First-principles data

ScRhO3 (space group P21/c) by hybrid DFT (HSE06) => calculated Eg 2.97 eV
Sc16Ge15RuO56 (space group R-3m) by hybrid DFT (HSE06) => calculated Eg 2.72 eV
CdAl10O16 (space group R3m) by hybrid DFT (HSE06) => calculated Eg 5.63 eV
BeGeN2 (space group Pmc2_1) by DFT (r2SCAN) => calculated Eg 3.91 eV; vs experimental value: band gap 4.9 eV (powder, diffuse reflectance)
rock-salt HfN (space group Fm-3m) by r²SCANh => calculated Eg 0.00 eV; vs experimental value: band gap 0 eV (a metal, no gap)
SrCa3O4 (space group R-3m) by r²SCAN+rVV10 => calculated Eg 3.93 eV
Zr4AlN2 (space group Cmcm) by hybrid DFT (HSE06) => calculated Eg 0.00 eV
LiGaGe2Se6 (space group Cc) by DD-r²SCANH with spin-orbit coupling => calculated Eg 2.72 eV; vs experimental value: LiGaGe2Se6 (Fdd2): band gap 2.64 eV
Be8PbGe7As4P12 (space group P1) by r²SCANh => calculated Eg 1.23 eV
PrUTe6 (space group Amm2) by r²SCAN+D4 (remark: 4f levels left out) => calculated Eg 0.00 eV
Na4CuO3 (space group Cc) by hybrid DFT (HSE06) => calculated Eg 2.75 eV
Sr3(BO3)2 (space group R-3c) by G0W0 with spin-orbit coupling => calculated Eg 7.38 eV
ScGa3S6 (space group R-3) by hybrid DFT (HSE06) => calculated Eg 2.19 eV
Hf2TiN2 (space group C2/m) by hybrid DFT (HSE06) => calculated Eg 0.00 eV
Cu3VO6 (space group Cmc2_1) by r²SCAN+U => calculated Eg 0.75 eV
BiInO2 (space group Imma) by hybrid DFT (HSE06) => calculated Eg 0.00 eV
BaAg2SnS4 (space group I222) by hybrid DFT (HSE06) => calculated Eg 1.32 eV; vs experimental value: band gap 1.88 eV (orthorhombic, single crystal)
Zn3BeS4 (space group R3m) by r²SCAN+rVV10 => calculated Eg 3.17 eV
Sr4BiNbV6O22 (space group P1) by hybrid DFT (HSE06) => calculated Eg 1.10 eV
La8GaAl7O24 (space group Pm-3m) by hybrid DFT (HSE06) => calculated Eg 4.85 eV
chalcopyrite CuGaSe2 (space group I-42d) by hybrid DFT (HSE06) => calculated Eg 1.41 eV; vs experimental value: band gap 1.68 eV (bulk)
Sc3AlC4 (space group Immm) by DFT (PBEsol) => calculated Eg 0.00 eV
MgCd2Te3 (space group Cc) by DD-r²SCANH with spin-orbit coupling => calculated Eg 2.26 eV
pyrochlore La2Hf2O7 (space group Fd-3m) by hybrid DFT (HSE06) => calculated Eg 5.96 eV; vs experimental value: La2Hf2O7 (Fd-3m): band gap 5.6 eV (film, photoconductivity)
MgAu2F8 (space group P2_1/c) by hybrid DFT (HSE06) => calculated Eg 4.14 eV
MnMo7S16 (space group Amm2) by hybrid DFT (HSE06) => calculated Eg 0.05 eV
Mg2Cd3S5 (space group I-4m2), start: r²SCAN by GW (G0W0@r²SCAN) => calculated Eg 3.36 eV
Sr2Ir (space group P-3m1) by optB86b-vdW => calculated Eg 0.00 eV
CaTeO4 (space group Pbcn) by hybrid DFT (HSE06) => calculated Eg 4.35 eV
AgCu3Ga4Te8 (space group P1) by hybrid DFT (HSE06) => calculated Eg 1.32 eV
MgSnP2 (space group I-42d) by hybrid DFT (HSE06) => calculated Eg 2.10 eV
AgPbBr3 (space group R3c) by r²SCAN+rVV10 => calculated Eg 2.65 eV